Crystal  Space group  System  Method  Remark  Calculated Eg [eV]  measured
Ba3SrMg4Ag4  Amm2  -  DFT (PBEsol)  -  0.00  -
LaNiGe  P4/nmm  (100) surface, 4.2 Å film  DFT (PBEsol)  -  0.00  -
Au2Sn3  P6_3/mmc  (0001) surface, 6.6 Å film  rev-vdW-DF2  -  0.00  -
Ca2Sc3Se6  C2/m  -  HSE06 hybrid DFT  -  0.00  -
MgNiN  P4/mmm  (110) surface, 11.0 Å film  HSE06 hybrid DFT  -  0.00  -
Ag3SbO4  P4_122  -  HISS  -  1.92  -
K2TlVSe4  I-42m  (001) surface, 7.6 Å film  HSE06 hybrid DFT  -  2.33  -
RbBr2Cl  Cm  (010) surface, 5.1 Å film  HSE06 hybrid DFT  -  3.68  -
Hf3Ir3Co3Al2In  Imm2  -  vdW-DF2  -  0.00  -
zirconium diselenide  Pca2_1  (100) surface, 13.3 Å film  rev-vdW-DF2  -  0.86  bulk ZrSe2 (P-3m1): band gap = 1.18 eV
HfZrO4  P4/nbm  -  LAK  -  4.59  -
MnPdPtO6  P312  -  DFT-LDA  -  0.70  -
YbScBi4O8I2  I4/mmm  -  HSE06 hybrid DFT  4f levels left out  0.00  -
Nb5V  C2/m  (100) surface, 9.7 Å film  r2SCAN meta-GGA  -  0.00  -
Co2PdSe4  C2/m  -  HISS  -  0.00  -
potassium hexafluoroplatinate(V)  -  (11-20)-oriented film, about 7 Å thick, with Cl for the outermost F  HSE12s  -  0.00  -
La2CoAlO6  R-3  (11-20) surface, 8.0 Å film  BLYP  -  0.31  -
Al3BP3As  Pmm2  -  N12-SX  -  1.40  -
InAl2Sb3  C2  (100) surface, 13.3 Å film  r2SCAN meta-GGA  -  1.02  -
CuAuBi2Te6  Cm  -  HSE06 hybrid DFT  -  0.63  -
Cs2K2Na4Te3Se  Pm  -  B1WC  -  2.70  -
Au3AgSn3  R-3  -  HISS  -  0.00  -
TiCoGe2  P4/nmm  -  DFT (PBEsol)  -  0.00  -
FeCo3Ni8  P-31m  -  HSE12s  -  0.00  -
PdPbF6  R-3m  -  HSE06 hybrid DFT  -  3.44  -
Ca2BeN2  I4/mmm  (100) surface, 5.3 Å film  HSE06 hybrid DFT  -  0.00  -
L12 CoPt3  -  (111) surface, 6.6 Å film  HSE06 hybrid DFT  -  0.00  -
CsBr2  I4/mmm  (110) surface, 10.3 Å film  HISS+SOC  -  3.53  -
Ga5N2P2Sb  R3m  (11-20) surface, 7.3 Å film  HISS+SOC  -  0.85  -
Sc2MnMoO6  R3  -  r2SCAN meta-GGA  -  0.00  -
Ca2HgO3  Immm  -  DFT-LDA  -  0.95  -
ordered W0.5Mo0.5Ge0.5Si1.5  Cmcm  (010) surface, 4.0 Å film  HISS  -  0.00  -